Calculated properties

Task: estimate the r²SCAN+rVV10 result for B2S3 (#14).
Answer: formation energy from the elements -0.5 eV atom⁻¹
In experiments on B2S3 (P21/c), the formation enthalpy is -60.3 kcal/mol, or -0.523 eV/atom (298.15 K, crystalline).

Task: estimate the r²SCAN and r²SCAN+rVV10 result for MoS2 (#187).
Answer: max. EO coefficient r_ij 0.09 pm/V, largest product of the cubed refractive index and the Pockels coefficient 4.51 pm/V and largest electro-optic n³r normalised to the permittivity along the field 0.36 pm/V

Task: estimate the r2SCAN result for SrCuCrS3 (#63) (calculated at 600 K).
Answer: median MFP of heat-carrying phonons 8.5 nm, median heat-carrier speed 2.7 km s⁻¹ and median heat-carrier lifetime 3.1 ps

Task: estimate the r2SCAN result for BaCa2WN4 (#31) (remark: signs depend on the cell's orientation).
Answer: ionic Pockels tensor component r33^ion 2.53 pm/V, ionic Pockels tensor component r51^ion -0.58 pm/V, ionic Pockels tensor component r42^ion -0.72 pm/V, ionic Pockels tensor component r13^ion -0.57 pm/V and ionic Pockels tensor component r23^ion -0.50 pm/V

Task: estimate the r²SCAN+rVV10 result for Na(H3PO4)(HSO4) (P21).
Answer: Na-projected mean phonon frequency 178 cm-1, H-projected mean phonon frequency 1580 cm-1, P-projected mean phonon frequency 628 cm-1, S-projected mean phonon frequency 680 cm-1 and O-projected mean phonon frequency 506 cm-1

Q: What does r2SCAN give for Hg3BeTe4 (#121)?
A: The dE_g/dT at 300 K is 0.18 meV/K, the ΔE_g(ZPR) is -29 meV, the total bandgap shift (zero-point + thermal) at 300 K is 34 meV, the change in band gap from 0 to 300 K is 63 meV and the mean ε_∞ is 11.60.

Task: estimate the r²SCAN+U+rVV10 result for humboldtine (FeC2O4·2H2O).
Answer: RMS atomic displacement (Fe, a axis, 298 K) 0.151 angstrom, √⟨u_b²⟩ of Fe at 298 K 0.091 angstrom, u_rms of Fe along c at 298 K 0.138 angstrom, RMS atomic displacement (H, a axis, 298 K) 0.189 angstrom, √⟨u_b²⟩ of H at 298 K 0.186 angstrom and u_rms of H along c at 298 K 0.180 angstrom

Task: estimate the r²SCAN+rVV10 result for HgAl2Te4 (#82) (calculated at 300 K).
Answer: phonon frequency at which cumulative κ_lat reaches 50% of the total 21 cm-1 and phonon frequency at which cumulative κ_lat reaches 90% of the total 65 cm-1

Q: What does r2SCAN give for ordered Mg0.5Zn0.5O (#122)?
A: The maximum polar-mode LO frequency ω_LO is 661 cm-1.

Q: What does r²SCAN+rVV10 and r²SCAN give for CsTmSiS4 (#19) (remark: signs depend on the cell's orientation)?
A: The piezoelectric tensor component e14 is 0.01 C m⁻², the piezoelectric tensor component e25 is 0.02 C m⁻² and the piezoelectric tensor component e36 is -0.04 C m⁻².

Task: estimate the HSE06 with spin–orbit coupling result for electrons in CsSbF6 (R-3).
Answer: Seebeck coefficient (1e+18 cm⁻³ doping, 900 K) -609 μV K⁻¹, Seebeck coefficient (1e+19 cm⁻³ doping, 900 K) -412 μV K⁻¹, Seebeck coefficient (1e+20 cm⁻³ doping, 900 K) -221 μV K⁻¹ and Seebeck coefficient (1e+21 cm⁻³ doping, 900 K) -69 μV K⁻¹

Q: What does r2SCAN give for CuAu-ordered InGaP2 (P-4m2)?
A: The Fröhlich α for holes is 0.24 and the Frohlich parameter (electron) is 0.13.

Task: estimate the r²SCAN+rVV10 and r²SCAN result for YAlTe3 (#40).
Answer: electron Fröhlich coupling constant 0.962, e⁻ polaron binding energy 25 meV, polaron-renormalized electron effective mass 0.58 m_0, hole Fröhlich parameter α_h 0.863, binding energy E_pol of a hole polaron 22 meV and polaronic hole mass 0.49 m_0

Q: What does r²SCAN+rVV10 give for TlBiSe2 (#166)?
A: The formation energy from the elements is -0.5 eV atom⁻¹.

Task: estimate the r²SCAN+U result for VO2 (#12) (calculated at 300 K).
Answer: κ_L,a 14 W/mK, lattice thermal conductivity along [010] 22 W/mK and κ_L along c 23 W/mK
In the lab, VO2 (P21/c) shows a thermal conductivity of 3.5 W/(m K) (polycrystal, 99% dense, 295 K, laser flash).

Q: What does r²SCAN+U give for SrFeF6 (#166)?
A: The magnetic moment is 0.5 μB per atom.

Task: estimate the r²SCAN with spin–orbit coupling result for ordered Hg0.5Zn0.5Se (#31) (remark: The undoped crystal's own electrons and holes change the coefficient by 10 μV/K or more up to 10¹⁸ per cm³ at 600 K and up to 10¹⁹ at 900 K, and the second set's often at heavier doping and lower temperature too. Those values, of which some even have their sign reversed, hang on the gap, and on giving electrons and holes the same relaxation time. r2SCAN usually makes a gap too narrow. HSE06 gives these bands a gap of 0.81 eV).
Answer: Seebeck coefficient S_a of the undoped material at 300 K -212 μV K⁻¹, Seebeck coefficient S_a of the undoped material at 600 K -134 μV K⁻¹, Seebeck coefficient S_a of the undoped material at 900 K -102 μV K⁻¹, intrinsic Seebeck coefficient along the b axis at 300 K -522 μV K⁻¹, intrinsic Seebeck coefficient along the b axis at 600 K -280 μV K⁻¹ and intrinsic Seebeck coefficient along the b axis at 900 K -209 μV K⁻¹

Task: estimate the r2SCAN result for Sr3Mg2Cu2As4 (#164) (calculated at 300 K).
Answer: median MFP of heat-carrying phonons 21 nm, median heat-carrier speed 2.4 km s⁻¹ and median heat-carrier lifetime 8.1 ps

Task: estimate the HSE06 with spin–orbit coupling result for electrons in ZnWO4 (P2/c).
Answer: maximum S²σ/τ at 300 K 5.1 ×10¹⁰ W/(m K² s), maximum S²σ/τ at 600 K 14 ×10¹⁰ W/(m K² s) and maximum S²σ/τ at 900 K 21 ×10¹⁰ W/(m K² s)

Task: estimate the r2SCAN result for BaY2Si2O7F2 (P-1).
Answer: maximum polar-mode LO frequency ω_LO 1080 cm-1

Task: estimate the r²SCAN+rVV10 result for ordered Ga0.75Al0.25Se (#186) (calculated at 600 K).
Answer: median group velocity of heat-carrying phonons along the direction of lowest thermal conductivity 1.2 km s⁻¹ and median phonon lifetime (heat-carrying modes, minimum-κ direction) 39 ps

Task: estimate the r²SCAN+U result for Cu3MgFe2O8 (R-3m).
Answer: one-dimensional rms displacement of Cu atoms at 298 K 0.065 angstrom, one-dimensional rms displacement of Mg atoms at 298 K 0.072 angstrom, one-dimensional rms displacement of Fe atoms at 298 K 0.067 angstrom and one-dimensional rms displacement of O atoms at 298 K 0.080 angstrom

Task: estimate the HSE06 with spin–orbit coupling result for electrons in MgHgTe2 (I-42d).
Answer: maximum S²σ/τ at 300 K 1.4 ×10¹⁰ W/(m K² s), maximum S²σ/τ at 600 K 3.7 ×10¹⁰ W/(m K² s) and maximum S²σ/τ at 900 K 7.3 ×10¹⁰ W/(m K² s)

Q: What does r²SCAN+U give for RbCr(SO4)2 (P-3) (at 300 K)?
A: The κ_L,a is 3.0 W/mK, the lattice thermal conductivity along [010] is 3.0 W/mK and the κ_L along c is 0.94 W/mK.